Calculated properties

1. NaLaTe2 in R-3m: SCAN+rVV10 calculated lowest direct bandgap 2.450 eV
2. ordered Ba2Zn0.5Cd0.5 in Cmmm, No. 65, -3% biaxial strain in the (001) plane: DFT-r2SCAN maximum distance from Ba to its first-shell neighbors 4.196 Å, lattice strain Δd/d0 of the (001) planes 1.575 %
3. TiSiO4 (titanium orthosilicate) in I-4, No. 82, -1.5% biaxial strain in the (001) plane: MACE-MPA-0 (machine-learned potential) V/N 18.8 Å³ per atom
4. Cu2ZnGeTe3Se in P1: SevenNet-l3i5 (machine-learned potential) VRH shear modulus G 18.69 GPa, Young's modulus (Voigt–Reuss–Hill average) 50.04 GPa, Γ-point frequency of the computational cell's topmost phonon branch 219.0 cm⁻¹, enthalpy of mixing ΔH_mix from the I-4 end members Cu2ZnGeTe4 and Cu2ZnGeSe4 7.490 meV per atom, Poisson's ratio (Voigt–Reuss–Hill average) 0.339, longitudinal sound velocity vl (polycrystalline) 3.668 km s⁻¹
5. Cu2ScGaSe4 in I-42m, No. 121: N12 single-crystal elastic constant C13 53.02 GPa, single-crystal elastic constant C33 74.37 GPa, single-crystal elastic constant C44 20.66 GPa, Poisson's ratio (Voigt–Reuss–Hill average) 0.384
6. HfIr2Ga in I4/mmm, No. 139: DFT-PBEsol ΔEf -0.79 eV per atom
7. stannite copper zinc germanium sulfide, -1% biaxial strain in the (001) plane: DFT-HSE06 lattice strain Δd/d0 of the (001) planes 1.174 %
8. Cu3VO3Te in R3m, No. 160: MS-B86bl reciprocal of the direction-averaged inverse hole effective mass 1.760 mₑ
9. Ca2Os2Ge2C in C2/m, No. 12: r2SCAN+SOC density of states N(E) averaged over approximately EF ± 0.4 eV 0.339 states/eV per atom
10. CaF2-type nickel disilicide: DFT-PBEsol density of states N(E) averaged over approximately EF ± 0.2 eV 0.295 states/eV per atom, average Fermi velocity 6.591 10⁵ m/s, orientationally averaged unscreened plasma frequency 5.545 eV, ρ0λ averaged over transport directions 12.84 10⁻¹⁶ Ω m² [measured: plasma energy = 4.6 eV (Drude fit to optical constants)]
11. ZrTiSe3Te in P3m1: rVV10 density of states N(E) averaged over approximately EF ± 0.2 eV 0.277 states/eV per atom, VRH shear modulus G 20.99 GPa, Young's modulus (Voigt–Reuss–Hill average) 52.28 GPa, single-crystal elastic constant C11 94.69 GPa, single-crystal elastic constant C12 23.03 GPa, single-crystal elastic constant C13 12.96 GPa
12. B3As2Sb in P3m1, No. 156, -1.5% biaxial strain in the (10-10) plane: GW (G₀W₀@r2SCAN) calculated lowest direct bandgap 2.278 eV
13. rock-salt strontium oxide, -1.2% biaxial strain in the (110) plane: DFT-r2SCAN lowest zone-centre optic mode frequency (negative when imaginary) 217.0 cm⁻¹
14. ZrTa3Si4Te4 in I4mm, +1.2% biaxial strain in the (001) plane: DFT (LDA) density of states N(E) averaged over approximately EF ± 0.4 eV 0.402 states/eV per atom
15. BeCdGeSO3 in P1, No. 1: r2SCAN+D3(BJ) (remark: doubtful: it includes the strain energy of another functional's geometry) enthalpy of mixing ΔH_mix from the I-4 end members BeCdGeO4 and BeCdGeS4 7.048 meV per atom
16. BaPdZn2 in R3m, No. 160: PET-OMAD-S (machine-learned potential) ΔEf -0.40 eV per atom
17. Ag2ZnGeSe2S2 in C2: DFT-HSE06 calculated electronic band gap 1.27 eV
18. Sr2TiZrO6 in C2/m: DFT-r2SCAN (remark: doubtful) electron effective mass 0.76 mₑ
19. InGa4PAs4 in R3m, No. 160, at 3 GPa: DFT-HSE06 calculated electronic band gap 1.14 eV
20. CsCl-type YAl: DFT-r2SCAN density of states N(E) averaged over approximately EF ± 0.4 eV 0.390 states/eV per atom, VRH shear modulus G 39.29 GPa, Young's modulus (Voigt–Reuss–Hill average) 98.43 GPa, single-crystal elastic constant C11 87.22 GPa, single-crystal elastic constant C12 55.86 GPa, single-crystal elastic constant C44 71.37 GPa
21. FeCu2Al4 in I4/mmm: DFT (LDA) calculated electronic band gap 0.00 eV
22. Ba2V2O7 in C2/m: DFT-PBEsol V/N 18.1 Å³ per atom
23. LiRhS2 in R-3m, No. 166: DFT-HSE06 calculated lowest direct bandgap 2.286 eV
24. HfZr2PbO8 in I-42m: DFT-r2SCAN ΔEf -3.02 eV per atom
25. Pt3Pd in I4/mmm, No. 139: vdW-DF-C09 density of states N(E) averaged over approximately EF ± 0.2 eV 1.802 states/eV per atom, average Fermi velocity 3.113 10⁵ m/s
26. Ca4N2ClI in R-3m, No. 166: DFT-PBEsol static εr 14.2
27. Ca2BaTe3 in P-3m1, No. 164, on the lattice of Ca2PbTe3: TASK calculated lowest direct bandgap 3.321 eV
28. Fr2MgTe2 in Ibam, No. 72: DD-PBE0 calculated electronic band gap 3.20 eV
29. Y4S4TeSe in C2/m, No. 12: DFT-HSE06 calculated lowest direct bandgap 2.847 eV
30. Hf3TaC4 in I4/mmm: PET-OMat-S (machine-learned potential) (remark: without LO-TO splitting) top zone-centre optical mode 647 cm⁻¹
31. BeCd4SSe4 in Imm2, No. 44: DFT-r2SCAN lowest zone-centre optic mode frequency (negative when imaginary) 32.12 cm⁻¹
32. SbSO in I4/mmm, No. 139: HISS (remark: doubtful) calculated electronic band gap 0.63 eV